XeBr2 [I4/mmm] was studied in GLLB-SC, where its theoretical band gap E_g equals 3.90 eV.
Within HSE06 hybrid DFT, Ba2BiSbO6 [C2/m] is found to have a theoretical band gap E_g of 2.81 eV.
Within HSE06 hybrid DFT, ZrSrO3 [C2/m] is found to have a theoretical band gap E_g of 5.30 eV.
BiEr2Te [R-3m] (at 4.5 GPa) was studied in PBEsol+U+SOC, where its theoretical band gap E_g equals 0.00 eV.
Within HSE06 hybrid DFT, ordered Ba0.5Sr0.5ScSe3 [Cm] is found to have a theoretical band gap E_g of 2.51 eV.
Cu3AlCo6W2 [I4mm] was studied in PBEsol+DMFT, where its theoretical band gap E_g equals 0.00 eV.
Au3As [Pm-3m] was studied in r2SCAN+SOC, where its theoretical band gap E_g equals 0.53 eV.
Experiment gives unstrained CuCNS (P63mc) a band gap of 3.6 eV. 2H beta-CuCNS (+1% (10-10) biaxial strain) was studied in SCAN0, where its theoretical band gap E_g equals 4.12 eV.
Within HISS, LaPt2Mg2 [P4/mmm] is found to have a theoretical band gap E_g of 0.00 eV.
Within GAM, ordered HgSe0.4Te0.6 [R3m] is found to have a theoretical band gap E_g of 0.00 eV.
Within HISS+SOC, ordered ZnGe0.5Si0.5N2 [I-42m] is found to have a theoretical band gap E_g of 4.16 eV.
Mg7ZnO8 [R-3m] was studied in HSE06 hybrid DFT, where its theoretical band gap E_g equals 5.42 eV.
Within r2SCAN meta-GGA, Ni2PdCu3P6 [R-3] is found to have a theoretical band gap E_g of 0.00 eV.
Within r2SCAN+rVV10, Sn2As2Te5 [P-3m1] (+2% (0001) biaxial strain) (remark: doubtful: the gap is so narrow that the bands may be crossed or inverted) is found to have a theoretical band gap E_g of 0.13 eV.
Al3RhS6 [R-3] (uniaxial [0001] strain of +1.6%) was studied in r2SCAN meta-GGA, where its theoretical band gap E_g equals 1.27 eV.
Within OFR2, Zr5W [C2/m] (on the lattice of Ta5W) is found to have a theoretical band gap E_g of 0.00 eV.
Within DFT-LDA, In4Ga2P5As [P3m1] is found to have a theoretical band gap E_g of 0.00 eV.
Within HSE06 hybrid DFT, NiAuY [Imma] is found to have a theoretical band gap E_g of 0.00 eV.
Within HSEsol, Ba2SnGe [Amm2] (+2.25% biaxial strain in the (001) plane) is found to have a theoretical band gap E_g of 0.00 eV.
ordered In0.75Al0.25P0.5As0.5 [Cmm2] was studied in evGW0@r2SCAN, where its theoretical band gap E_g equals 1.41 eV.
AgAuBa2As2 [Amm2] was studied in DFT (PBEsol), where its theoretical band gap E_g equals 0.00 eV.
Within WC, BGa2As2Sb [P3m1] is found to have a theoretical band gap E_g of 0.66 eV.
Within HSE06 hybrid DFT, PtPdK4H4 [Cmmm] is found to have a theoretical band gap E_g of 1.57 eV.
Within sX-LDA, La3YO [Pm-3m] is found to have a theoretical band gap E_g of 0.00 eV.